Simulation summary

2H-LiNbS2 (space group P63/mmc), ε_[0001] = -1.5%, uniaxial by PET-MAD-S 1.6 (machine-learned potential) => direction-averaged lattice contribution to the thermal conductivity at 300 K 16.02 W m⁻¹ K⁻¹, κ_lat ⊥ c at 300 K 21.81 W m⁻¹ K⁻¹, κ_L along the c axis at 300 K 4.450 W m⁻¹ K⁻¹, average lattice thermal conductivity of the isotopically pure crystal at 300 K 16.30 W m⁻¹ K⁻¹
cubic diamond (C) by PET-OMAD-S+D3(BJ) (machine-learned potential) => direction-averaged lattice contribution to the thermal conductivity at 300 K 2103 W m⁻¹ K⁻¹, average lattice thermal conductivity of the isotopically pure crystal at 300 K 2818 W m⁻¹ K⁻¹; vs expt.: thermal conductivity 2000 W/(m K) (diamond, type I)
MgCdS2 (space group P3m1), ε_[0001] = -1.5%, uniaxial by PET-OMAD-S+D3(BJ) (machine-learned potential) => direction-averaged lattice contribution to the thermal conductivity at 300 K 8.623 W m⁻¹ K⁻¹, κ_lat ⊥ c at 300 K 9.540 W m⁻¹ K⁻¹, κ_L along the c axis at 300 K 6.789 W m⁻¹ K⁻¹, average lattice thermal conductivity of the isotopically pure crystal at 300 K 8.873 W m⁻¹ K⁻¹
BeZnS2 (space group R3m), ε_[0001] = +1%, uniaxial by PET-MAD-S 1.6 (machine-learned potential) => direction-averaged lattice contribution to the thermal conductivity at 300 K 27.96 W m⁻¹ K⁻¹, κ_lat ⊥ c at 300 K 30.01 W m⁻¹ K⁻¹, κ_L along the c axis at 300 K 23.88 W m⁻¹ K⁻¹, average lattice thermal conductivity of the isotopically pure crystal at 300 K 30.18 W m⁻¹ K⁻¹
InAlSb2 (space group P3m1) by PET-OMAD-S (machine-learned potential) => direction-averaged lattice contribution to the thermal conductivity at 300 K 10.58 W m⁻¹ K⁻¹, κ_lat ⊥ c at 300 K 11.43 W m⁻¹ K⁻¹, κ_L along the c axis at 300 K 8.883 W m⁻¹ K⁻¹, average lattice thermal conductivity of the isotopically pure crystal at 300 K 10.65 W m⁻¹ K⁻¹
Li8Se3S (space group Pm-3m) by PET-OMat-S (machine-learned potential) => direction-averaged lattice contribution to the thermal conductivity at 300 K 5.697 W m⁻¹ K⁻¹, average lattice thermal conductivity of the isotopically pure crystal at 300 K 5.960 W m⁻¹ K⁻¹
half-Heusler ScAuSn (space group F-43m) by PET-OMat-S+D3(BJ) (machine-learned potential) => direction-averaged lattice contribution to the thermal conductivity at 300 K 10.10 W m⁻¹ K⁻¹, average lattice thermal conductivity of the isotopically pure crystal at 300 K 10.19 W m⁻¹ K⁻¹; vs expt.: thermal conductivity 11 W/(m K) (polycrystal, 295 K, less the electrons' part, flash diffusivity with Dulong-Petit heat capacity)
Zn2SeTe (space group P-4m2), +2% uniaxial strain along [001] by PET-MAD-S 1.6 (machine-learned potential) => direction-averaged lattice contribution to the thermal conductivity at 300 K 14.81 W m⁻¹ K⁻¹, κ_lat ⊥ c at 300 K 14.81 W m⁻¹ K⁻¹, κ_L along the c axis at 300 K 14.83 W m⁻¹ K⁻¹, average lattice thermal conductivity of the isotopically pure crystal at 300 K 15.51 W m⁻¹ K⁻¹
CaZn2P2 (space group P-3m1) by PET-OMat-S (machine-learned potential) => direction-averaged lattice contribution to the thermal conductivity at 300 K 4.900 W m⁻¹ K⁻¹, κ_lat ⊥ c at 300 K 5.350 W m⁻¹ K⁻¹, κ_L along the c axis at 300 K 4.001 W m⁻¹ K⁻¹, average lattice thermal conductivity of the isotopically pure crystal at 300 K 5.033 W m⁻¹ K⁻¹; vs expt.: thermal conductivity 3.3 W/(m K) (295 K, experimental lattice thermal conductivity)
wurtzite CdSe, pressurized to 3 GPa by PET-OMAD-S (machine-learned potential) => direction-averaged lattice contribution to the thermal conductivity at 300 K 3.874 W m⁻¹ K⁻¹, κ_lat ⊥ c at 300 K 3.641 W m⁻¹ K⁻¹, κ_L along the c axis at 300 K 4.341 W m⁻¹ K⁻¹, average lattice thermal conductivity of the isotopically pure crystal at 300 K 3.945 W m⁻¹ K⁻¹; vs expt.: CdSe (P63mc) at ambient pressure: thermal conductivity 7.498 W/(m K) (295 K, photopyroelectric diffusivity and effusivity); CdSe (hexagonal, P63mc): thermal conductivity 6.9 W/(m K) (single crystal, along c, undoped); CdSe (hexagonal, point group 6mm, P63mc) at ambient pressure: thermal conductivity 6.2 W/(m K) (single crystal, in the basal plane, 293 K)
KScO2 (space group R-3m) by PET-MAD-S 1.6 (machine-learned potential) => direction-averaged lattice contribution to the thermal conductivity at 300 K 9.511 W m⁻¹ K⁻¹, κ_lat ⊥ c at 300 K 10.27 W m⁻¹ K⁻¹, κ_L along the c axis at 300 K 7.988 W m⁻¹ K⁻¹, average lattice thermal conductivity of the isotopically pure crystal at 300 K 9.577 W m⁻¹ K⁻¹
LiF (space group Fm-3m), +1% biaxial strain in the (111) plane by PBEsol => direction-averaged lattice contribution to the thermal conductivity at 300 K 12.11 W m⁻¹ K⁻¹, κ_lat ⊥ c at 300 K 12.01 W m⁻¹ K⁻¹, κ_L along the c axis at 300 K 12.29 W m⁻¹ K⁻¹, average lattice thermal conductivity of the isotopically pure crystal at 300 K 12.17 W m⁻¹ K⁻¹; vs expt.: unstrained LiF (Fm-3m): thermal conductivity 0.103 W/(cm K), or 10.3 W/(m K) (single crystal, colour-centre laser crystal), thermal conductivity 0.113 W/(cm K) (single crystal, at 273 or 293 K), thermal conductivity 11 W/(m K)